Computed values

Calculations on PtV2 [Cmcm, orthorhombic] with r²SCAN yield a shear modulus of 64 GPa and a Young's modulus of 171 GPa. Experimentally, Ti0.8Hf0.2N (alloy, Fm-3m) has a Young's modulus of 447 GPa (film, Berkovich nanoindentation). Calculations on Ti4HfN5 [R-3m, rhombohedral] with r²SCAN yield a shear modulus of 190 GPa and a Young's modulus of 466 GPa. With r²SCAN, we obtain for Ga5CoHo [P4/mmm, tetragonal] a shear modulus of 62 GPa and a Young's modulus of 154 GPa. With r2SCAN+rVV10, we obtain for Pt6InAl [P4/mmm] a shear modulus of 81 GPa and a Young's modulus of 219 GPa. With r2SCAN+rVV10, we obtain for MgCd3S4 [Pm-3m] a shear modulus of 43 GPa and a Young's modulus of 111 GPa. With r²SCAN, we obtain for Ir2NiCo3 [Pm, monoclinic] a shear modulus of 106 GPa and a Young's modulus of 278 GPa. As measured, GeS2 (amorphous) has a shear modulus of 6.06 GPa (glass, listed for glass transition range) and a Young's modulus of 20 GPa. Calculations on germanium(IV) sulfide (GeS2) [I-42d, tetragonal] with r²SCAN yield a shear modulus of 16 GPa and a Young's modulus of 40 GPa. With r²SCAN, we obtain for C14 zirconium dialuminide a shear modulus of 99 GPa and a Young's modulus of 234 GPa. With r²SCAN, we obtain for KBa7Sr7Cm(O2)16 [P1, triclinic] a shear modulus of 33 GPa and a Young's modulus of 87 GPa. Calculations on barium bismuth oxide (BaBiO3) [Pnma, orthorhombic] with PBEsol yield a shear modulus of 36 GPa and a Young's modulus of 93 GPa. Calculations on W2Ti3C4N [R-3m, rhombohedral] with r²SCAN yield a shear modulus of 209 GPa and a Young's modulus of 517 GPa. With r²SCAN, we obtain for IrRu2TaTiGeSi [Cc, monoclinic] a shear modulus of 104 GPa and a Young's modulus of 271 GPa. Calculations on WP3 [Pnma, orthorhombic] with r²SCAN yield a shear modulus of 110 GPa and a Young's modulus of 270 GPa. Calculations on W16O49 [P1, triclinic] with r²SCAN yield a shear modulus of 53 GPa and a Young's modulus of 113 GPa. With r2SCAN+rVV10, we obtain for AgIn5Se8 [Pmma] a shear modulus of 18 GPa and a Young's modulus of 49 GPa. Calculations on Zn3Re4Si5O6N10 [R3m] (no spin) with r²SCAN yield a shear modulus of 152 GPa and a Young's modulus of 386 GPa. With r2SCAN+rVV10, we obtain for AlBeHgCuTe4 [I-4, tetragonal] a shear modulus of 26 GPa and a Young's modulus of 67 GPa. With r2SCAN+rVV10, we obtain for CsMgBi [P63/mmc] a shear modulus of 14 GPa and a Young's modulus of 33 GPa. Calculations on TaGaAl2 [I-4m2] with r²SCAN yield a shear modulus of 109 GPa and a Young's modulus of 262 GPa. With r2SCAN+rVV10, we obtain for rubidium perrhenate (RbReO4) [Pbcn, orthorhombic] a shear modulus of 8 GPa and a Young's modulus of 21 GPa. With r²SCAN, we obtain for ZnEr2Si3 [Fmmm, orthorhombic] a shear modulus of 68 GPa and a Young's modulus of 168 GPa. Calculations on AcRhSi3 [I4mm] with r²SCAN yield a shear modulus of 64 GPa and a Young's modulus of 162 GPa. Calculations on La2BC [C2/m] with PBEsol yield a shear modulus of 18 GPa and a Young's modulus of 46 GPa. With r2SCAN+rVV10, we obtain for Co12Nd12CsSi12 [Cmmm, orthorhombic] a shear modulus of 19 GPa and a Young's modulus of 46 GPa. Calculations on AlReWSi3 [Amm2, orthorhombic] with r²SCAN yield a shear modulus of 189 GPa and a Young's modulus of 446 GPa. With r²SCAN, we obtain for La5CoGa2 [Pbam] a shear modulus of 16 GPa and a Young's modulus of 42 GPa. With r2SCAN+rVV10, we obtain for GaZnLiS3 [Cm, monoclinic] a shear modulus of 27 GPa and a Young's modulus of 70 GPa. Calculations on SnInScBa2O3 [P4/nmm, tetragonal] with r²SCAN yield a shear modulus of 35 GPa and a Young's modulus of 89 GPa. In the lab, NbN (hexagonal epsilon-NbN, P63/mmc) shows a shear modulus of 200.5 GPa (ceramic, 300 K, ultrasonic interferometry). In the lab, NbN (hexagonal) shows a Young's modulus of 480 GPa. Calculations on WC-type niobium mononitride [P-6m2, hexagonal] with r²SCAN yield a shear modulus of 225 GPa and a Young's modulus of 551 GPa. Calculations on MnP-type cobalt monophosphide with r²SCAN yield a shear modulus of 119 GPa and a Young's modulus of 297 GPa. With r²SCAN, we obtain for ZnFe2Ti3Mg [Cmmm, orthorhombic] a shear modulus of 56 GPa and a Young's modulus of 139 GPa. Calculations on Cu23O12 [P-3m1, trigonal] with r²SCAN yield a shear modulus of 6 GPa and a Young's modulus of 17 GPa.